| compound | symmetry | system | functional | result | lab value |
|---|---|---|---|---|---|
| ordered AlTa0.5Nb0.5O4 | Cm, monoclinic | -1% (100) biaxial strain | DFT-r2SCAN | lattice parameter a 12.22 angstrom; unit-cell parameter b 3.735 angstrom; length of lattice vector c 6.407 angstrom; density ρ 5.423 g/cc; average nearest-neighbor distance 1.855 angstrom; shortest Nb nearest-neighbour distance 1.789 angstrom | - |
| Kr | Fm-3m | at 1 GPa | HSE06+D3 | lattice parameter a 5.540 angstrom; density ρ 3.273 g/cc; average nearest-neighbor distance 3.918 angstrom; shortest Kr nearest-neighbour distance 3.918 angstrom; first-shell Kr bond distance (max.) 3.918 angstrom; relative volume change -22.04 % | Kr (fcc, Fm-3m) at ambient pressure: a = 5.68 Å (82 K); Kr (solid, Fm-3m) at ambient pressure: density 3.07 g/cm³ (solidified gas) |
| InGa3Al3As7 | R3m | - | DFT-PBEsol | lattice parameter a 4.047 angstrom; length of lattice vector c 69.55 angstrom; density ρ 4.692 g/cc; average nearest-neighbor distance 2.462 angstrom | - |
| Na2O (sodium monoxide) | Fd-3m, cubic | - | DFT-HSE06 | lattice parameter a 9.925 angstrom; density ρ 0.842 g/cc; average nearest-neighbor distance 2.149 angstrom; shortest O nearest-neighbour distance 2.149 angstrom; first-shell O bond distance (max.) 2.149 angstrom | Na2O (Fm-3m): density 2.39 g/cm³ (298 K) |
| GaPt2Fe | I4/mmm, tetragonal | uniaxially strained by +2% along [001] | DFT-PBEsol | lattice parameter a 3.874 angstrom; length of lattice vector c 7.473 angstrom; density ρ 15.27 g/cc; average nearest-neighbor distance 2.691 angstrom; shortest Pt nearest-neighbour distance 2.691 angstrom; first-shell Pt bond distance (max.) 2.739 angstrom | - |
| Hf6MnAsP | P-6 | spins ferromagnetic | DFT-PBEsol | lattice parameter a 7.295 angstrom; length of lattice vector c 3.484 angstrom; density ρ 12.74 g/cc; average nearest-neighbor distance 2.658 angstrom | - |
| Co2CuIn2 | I4/mmm | - | DFT-PBEsol | lattice parameter a 2.983 angstrom; length of lattice vector c 16.40 angstrom; density ρ 9.353 g/cc; average nearest-neighbor distance 2.607 angstrom; shortest Co nearest-neighbour distance 2.427 angstrom; first-shell Co bond distance (max.) 2.983 angstrom | - |
| ZnLiNaS2 | P3m1, trigonal | +0.75% (0001) biaxial strain | DFT-HSE06 | lattice parameter a 3.987 angstrom; length of lattice vector c 6.770 angstrom; density ρ 2.841 g/cc; average nearest-neighbor distance 2.455 angstrom; shortest S nearest-neighbour distance 2.316 angstrom; first-shell S bond distance (max.) 2.564 angstrom | unstrained ZnLiNaS2 (P-3m1): density 2.885 g/cm³ (calculated from X-ray cell) |
| WTaS5 | C2/c, monoclinic | - | DFT-r2SCAN | lattice parameter a 10.14 angstrom; unit-cell parameter b 7.413 angstrom; length of lattice vector c 8.702 angstrom; density ρ 5.802 g/cc; average nearest-neighbor distance 2.330 angstrom; β (conventional cell) 113.2 ° | - |
| Pt5W | P4/mmm, tetragonal | at 15 GPa | DFT-r2SCAN | lattice parameter a 2.719 angstrom; length of lattice vector c 11.89 angstrom; density ρ 21.90 g/cc; average nearest-neighbor distance 2.715 angstrom; shortest W nearest-neighbour distance 2.711 angstrom; first-shell W bond distance (max.) 2.719 angstrom | - |
| InSeBr (indium selenobromide) | P6_3mc, hexagonal | - | r2SCAN+D3(BJ) | lattice parameter a 3.948 angstrom; length of lattice vector c 12.61 angstrom; density ρ 5.343 g/cc; average nearest-neighbor distance 2.727 angstrom; d_min(In–any atom) 2.634 angstrom | InSeBr (CdCl2 type, R-3m): density 5.11 g/cm³ (experimental density, not X-ray) |
| Cr3Si-type V3Ge | - | - | DFT-r2SCAN | lattice parameter a 4.736 angstrom; density ρ 7.046 g/cc; average nearest-neighbor distance 2.438 angstrom; shortest Ge nearest-neighbour distance 2.648 angstrom; first-shell Ge bond distance (max.) 2.648 angstrom | a = 4.775 Å (diffraction) |
| Al3Ga4P3Sb4 | R3m, rhombohedral | -1.6% (0001) biaxial strain | DFT-r2SCAN | lattice parameter a 4.081 angstrom; length of lattice vector c 71.75 angstrom; density ρ 4.524 g/cc; average nearest-neighbor distance 2.459 angstrom; shortest Sb nearest-neighbour distance 2.565 angstrom; first-shell Sb bond distance (max.) 2.674 angstrom | - |
| C6H18BGaO | P2_1/c, monoclinic | - | HSE06+D3 | lattice parameter a 11.12 angstrom; unit-cell parameter b 7.607 angstrom; length of lattice vector c 12.22 angstrom; density ρ 1.339 g/cc; average nearest-neighbor distance 1.155 angstrom; β (conventional cell) 116.3 ° | a = 11.531, b = 7.647, c = 12.552 Å (single crystal, 190 K, single-crystal X-ray diffraction, on the paper's own axes) |
| Sc2H2FBr3 | P3m1, trigonal | - | HSE06+D3 | lattice parameter a 3.496 angstrom; length of lattice vector c 13.09 angstrom; density ρ 4.203 g/cc; average nearest-neighbor distance 2.324 angstrom; shortest Br nearest-neighbour distance 2.737 angstrom; first-shell Br bond distance (max.) 2.994 angstrom | - |
| Al2WTi2 | C2/m, monoclinic | at 5 GPa | DFT-r2SCAN | lattice parameter a 12.79 angstrom; unit-cell parameter b 4.422 angstrom; length of lattice vector c 2.784 angstrom; density ρ 7.181 g/cc; average nearest-neighbor distance 2.623 angstrom; shortest Ti nearest-neighbour distance 2.662 angstrom | - |